DFT results

## Al4NAs2P (P3m1)
GFN1-xTB (tight binding) results
K_0: 72 GPa

## MgCd2SbClI2 (Pm)
r²SCAN results
remark: without LO-TO splitting
highest optical phonon frequency at Γ: 279 cm-1

## TaNb2Hg6In3 (Cmmm), on the lattice of TaNb2Au6In3
GGA-PBEsol results
calculated E_g: 0.00 eV

## Hf8Ga2SiGe (P422)
BEEF-vdW results
density of electronic states g(E) within roughly 0.4 eV on either side of the Fermi level: 0.801 states/eV per atom
Hf4GaSi–Hf4GaGe mixing energy (I422 endmembers as reference): -1.560 meV atom⁻¹

## Ta2CrFe (P4/mmm)
GGA-PBEsol results
elastic stiffness c12: 169.1 GPa
elastic stiffness c13: 148.6 GPa
elastic stiffness c33: 438.1 GPa
elastic stiffness c44: 64.40 GPa
maximum local spin moment: 0.440 Bohr magnetons
polycrystalline Poisson's ratio ν (Hill average): 0.341

## Fe3Co4Ge2 (P-3m1)
PET-OMat-S (machine-learned potential) results
volume per atom: 11.7 Å³ per atom

## AgAlSiS4 (I-4)
LDA results
hole conductivity effective mass (directional harmonic mean): 1.244 mₑ

## Ni4SnSiO8 (F-43m), at 2 GPa
TM results
net magnetic moment μ: 0.57 μB/atom

## TiNb3CN3 (Pm-3m)
GGA-PBEsol results
isotropic aggregate V_P: 8.577 km/s
polycrystalline transverse sound velocity: 4.837 km/s
Debye temperature Θ_D from the average sound velocity: 734.3 K

## ZrMoN (P4/nmm), at 12 gigapascals
r²SCAN results
density of electronic states g(E) within roughly 0.2 eV on either side of the Fermi level: 0.386 states/eV per atom

## ordered CdMnSe0.5Te1.5 (P3m1)
GGA-PBEsol results
remark: not the ground state
net magnetic moment μ: 1.25 μB/atom

## Na3InP2 (Ibam), -3% biaxial strain in the (001) plane
LDA results
calculated E_g: 0.72 eV
lab value: unstrained Na3InP2 (P21/c): band gap 1.37 eV (powder, UV-Vis reflectance)

## ordered Cd0.5Zn0.5S (R3m)
r²SCAN results
remark: without LO-TO splitting
highest optical phonon frequency at Γ: 338 cm-1

## TiVMoSnS8 (P2/m)
GGA-PBEsol results
density of electronic states g(E) within roughly 0.4 eV on either side of the Fermi level: 0.557 states/eV per atom
spin polarization near the Fermi level: 34.25 %
maximum local spin moment: 1.070 Bohr magnetons

## CaLaCu2As2 (P-3m1)
HSE results
density of electronic states g(E) within roughly 0.2 eV on either side of the Fermi level: 0.267 states/eV per atom

## Ca2Pt2Ga (Immm)
PET-MAD-S 1.6 (machine-learned potential) results
wavenumber of the lowest-lying optical phonon at the Brillouin zone centre (negative if imaginary): 89.73 cm-1

## TiSnS3Se (C2/m)
mBEEF results
remark: doubtful: it includes the strain energy of another functional's geometry
formation energy per atom: -0.80 eV atom⁻¹

## CrIr5 (Cmmm)
WC results
net magnetic moment μ: 0.14 μB/atom

## SrZn2 (I41/amd)
r²SCAN results
ab-plane electron-phonon resistivity at 300 K: 29.98 μΩ-cm
e-ph resistivity at 300 K (I ∥ c): 36.03 μΩ-cm
EPC constant λ: 0.591
electron mean free path at 300 K: 4.652 nm

## NbNi3 (Pmmn), -2% strain applied along the [010] axis
r²SCAN results
a-axis length: 4.233 angstrom
unit cell dimension b: 4.964 angstrom
unit-cell parameter c: 4.544 angstrom
theoretical density: 9.359 g/cm³
mean nearest-neighbour (NN) spacing: 2.481 angstrom
shortest Ni nearest-neighbour distance: 2.475 angstrom
lab value: NbNi3 (Pmmn): a = 4.25, b = 5.11, c = 4.54 Å (diffraction, on the paper's own axes)

## gallium monochloride (GaCl) (Cmcm), -0.8% strain applied along the [001] axis
rVV10 results
volume per atom: 25.8 Å³ per atom

## scandium oxysulfide (Sc2O2S) (P-3m1), ε = -4.5% along [0001], all other strain components zero
WC results
calculated E_g: 2.26 eV

## AgAlSnTe4 (I-4)
PET-OMat-S+D3(BJ) (machine-learned potential) results
elastic stiffness c44: 22.29 GPa
polycrystalline Poisson's ratio ν (Hill average): 0.301
isotropic aggregate V_P: 2.890 km/s
polycrystalline transverse sound velocity: 1.542 km/s
Debye temperature Θ_D from the average sound velocity: 161.1 K

## Rb4AgH5 (R-3m)
r2SCAN+D3(BJ)-ATM results
calculated E_g^dir: 1.841 eV

## SrCaNI (P-3m1)
RS-DDH results
calculated E_g: 3.26 eV

## beta-gallium(II) sulfide
PBEsol on HSE06 bands+SOC results
basal-plane hole mobility at 300 K: 21.42 cm² V⁻¹ s⁻¹
μ_h along c at 300 K: 160.4 cm² V⁻¹ s⁻¹
hole mobility along the stress direction at 300 K: 160.4 cm² V⁻¹ s⁻¹
mean hole mobility transverse to the applied stress at 300 K: 21.42 cm² V⁻¹ s⁻¹
lab value: hole mobility 5 cm²/(V s) (single crystal, 298 K, Hall mobility, p-type, under illumination, photo-Hall effect), hole mobility 80 cm²/(V s) (295 K), hole mobility 80 cm²/(V s)

## disilicon dinitride oxide (Si2N2O) (Cmc21)
GGA-PBEsol results
volume per atom: 12.0 Å³ per atom
lab value: volume 11.76 Å³/atom (diffraction)

## Ta4GaC2P (P-6m2)
HSE results
formation energy per atom: -0.77 eV atom⁻¹

## TaIrCu4 (F-43m)
LDA results
volume per atom: 12.1 Å³ per atom

## SnPbSeTe (Pmm2)
GGA-PBEsol results
wavenumber of the lowest-lying optical phonon at the Brillouin zone centre (negative if imaginary): 15.96 cm-1

## LiTaOsSn (F-43m)
PET-OMat-S (machine-learned potential) results
wavenumber of the lowest-lying optical phonon at the Brillouin zone centre (negative if imaginary): 148.2 cm-1
lattice thermal conductivity at 300 K, averaged over x, y and z: 18.09 W/(m K)
mean phonon thermal conductivity κ_ph at 300 K, excluding phonon-isotope scattering: 18.85 W/(m K)

## La2NiZn (Amm2), at 1.5 gigapascals
PET-OMat-S (machine-learned potential) results
wavenumber of the lowest-lying optical phonon at the Brillouin zone centre (negative if imaginary): 54.25 cm-1